Simulation summary

1. In2Nb3Cl9 (space group C2/m): r2SCAN meta-GGA B/G ratio 2.41, speed of longitudinal sound waves 2.31 km s⁻¹, shear wave velocity 1.19 km s⁻¹, average acoustic velocity 1.34 km s⁻¹, ΘD 134 K, amorphous limit of the lattice thermal conductivity 0.30 W m-1 K-1
2. YV2Al20 (space group Fd-3m, no. 227): r2SCAN meta-GGA (remark: metallic, and in good metals electrons carry most of the heat) B/G ratio 1.60, speed of longitudinal sound waves 7.56 km s⁻¹, shear wave velocity 4.41 km s⁻¹, average acoustic velocity 4.90 km s⁻¹, ΘD 576 K, amorphous limit of the lattice thermal conductivity 1.4 W m-1 K-1 [measured: Debye temperature = 420 K (cubic CeCr2Al20 type, ceramic, calorimetric, heat capacity)]
3. Y8GeTe4S3 (space group R-3m): r²SCAN+rVV10 (remark: metallic, and in good metals electrons carry most of the heat) B/G ratio 1.62, speed of longitudinal sound waves 4.98 km s⁻¹, shear wave velocity 2.90 km s⁻¹, average acoustic velocity 3.22 km s⁻¹, ΘD 326 K, amorphous limit of the lattice thermal conductivity 0.69 W m-1 K-1
4. Ag2F5 (space group C2/m): r2SCAN meta-GGA B/G ratio 2.62, speed of longitudinal sound waves 3.01 km s⁻¹, shear wave velocity 1.51 km s⁻¹, average acoustic velocity 1.70 km s⁻¹, ΘD 209 K, amorphous limit of the lattice thermal conductivity 0.57 W m-1 K-1
5. FePTe (space group P21/c): r2SCAN meta-GGA B/G ratio 1.15, speed of longitudinal sound waves 6.26 km s⁻¹, shear wave velocity 3.97 km s⁻¹, average acoustic velocity 4.36 km s⁻¹, ΘD 510 K, amorphous limit of the lattice thermal conductivity 1.2 W m-1 K-1
6. TiRhAuZn (space group P4mm, no. 99): r2SCAN meta-GGA (remark: metallic, and in good metals electrons carry most of the heat) B/G ratio 3.09, speed of longitudinal sound waves 4.50 km s⁻¹, shear wave velocity 2.14 km s⁻¹, average acoustic velocity 2.40 km s⁻¹, ΘD 289 K, amorphous limit of the lattice thermal conductivity 0.80 W m-1 K-1
7. La6Mg23Se (space group Fm-3m, no. 225): r2SCAN meta-GGA (remark: metallic, and in good metals electrons carry most of the heat) B/G ratio 1.71, speed of longitudinal sound waves 4.83 km s⁻¹, shear wave velocity 2.77 km s⁻¹, average acoustic velocity 3.08 km s⁻¹, ΘD 309 K, amorphous limit of the lattice thermal conductivity 0.66 W m-1 K-1
8. BaAgGaF6 (space group P312, no. 149): r2SCAN meta-GGA B/G ratio 4.29, speed of longitudinal sound waves 3.94 km s⁻¹, shear wave velocity 1.66 km s⁻¹, average acoustic velocity 1.88 km s⁻¹, ΘD 218 K, amorphous limit of the lattice thermal conductivity 0.61 W m-1 K-1
9. RbLiO (space group Pnma, no. 62): r2SCAN meta-GGA B/G ratio 2.59, speed of longitudinal sound waves 3.83 km s⁻¹, shear wave velocity 1.93 km s⁻¹, average acoustic velocity 2.17 km s⁻¹, ΘD 252 K, amorphous limit of the lattice thermal conductivity 0.65 W m-1 K-1
10. Sc2Pd9In (space group P4/mmm, no. 123): r2SCAN meta-GGA (remark: metallic, and in good metals electrons carry most of the heat) B/G ratio 2.95, speed of longitudinal sound waves 4.76 km s⁻¹, shear wave velocity 2.30 km s⁻¹, average acoustic velocity 2.58 km s⁻¹, ΘD 307 K, amorphous limit of the lattice thermal conductivity 0.83 W m-1 K-1
11. Pt5AuZn4 (space group P4/mmm, no. 123): r2SCAN meta-GGA (remark: metallic, and in good metals electrons carry most of the heat) B/G ratio 3.35, speed of longitudinal sound waves 4.13 km s⁻¹, shear wave velocity 1.91 km s⁻¹, average acoustic velocity 2.15 km s⁻¹, ΘD 262 K, amorphous limit of the lattice thermal conductivity 0.74 W m-1 K-1
12. Sr8PdPtAu2 (space group P2/m): r2SCAN meta-GGA (remark: metallic, and in good metals electrons carry most of the heat) B/G ratio 2.11, speed of longitudinal sound waves 2.85 km s⁻¹, shear wave velocity 1.54 km s⁻¹, average acoustic velocity 1.71 km s⁻¹, ΘD 149 K, amorphous limit of the lattice thermal conductivity 0.28 W m-1 K-1